Calculated properties

## hcp elemental tantalum (space group P6₃/mmc)
SevenNet-0 (machine-learned potential) results
volume: 18.8 Å³ per atom
experimental value: Ta (P-421m): volume = 18.34 Å³/atom (diffraction)

## MgPb2ZnS4 (space group I-4), at 2 GPa
DFT-PBEsol results
volume: 22.1 Å³ per atom

## Hg₂PbZn₃S₆ (space group P1)
MACE-MPA-0 (machine-learned potential) results
volume: 24.4 Å³ per atom

## LaSiBi₂ (space group P4/mmm)
hybrid DFT (HSE06) results
volume: 27.4 Å³ per atom